Calculated properties

When MnFeNi6 in P4/mmm (biaxial ε∥ = -1.6%, (001) plane) is calculated with MEAM (force field), the mean atomic volume is 11.1 Å³/atom.
When thortveitite (Sc2Si2O7) in C2/m (biaxial ε∥ = +2%, (001) plane) is calculated with rigid-ion Morse (force field), the mean atomic volume is 11.9 Å³/atom. In experiments on unstrained Sc2Si2O7 (C2/m), the volume is 11.47 Å³/atom (diffraction).
We ran DFT (LDA) on RuAl in R-3m and found that its mean atomic volume is 13.5 Å³/atom. Experimentally, RuAl (Pm-3m) has a volume of 13.39 Å³/atom (diffraction).
We ran PET-OMat-S (machine-learned potential) on Cs2CdPbBr6 in Fm-3m (+2% biaxial strain in the (001) plane) and found that its mean atomic volume is 40.2 Å³/atom.
When WMo2SnTe8 in Pm (P = 4 GPa) is calculated with rev-vdW-DF2, the mean atomic volume is 24.6 Å³/atom.
When Sc2YAlN4 in Pmmm (P = 5 GPa) is calculated with MACE-MPA-0 (machine-learned potential), the mean atomic volume is 11.4 Å³/atom.
We ran DFT-PBEsol on ordered Ge0.875Si0.125 in P3m1 and found that its mean atomic volume is 22.5 Å³/atom.
We ran DFT-PBEsol on Pb2SnSe2Te in I4mm (-0.75% uniaxial strain along [100]) and found that its mean atomic volume is 29.5 Å³/atom.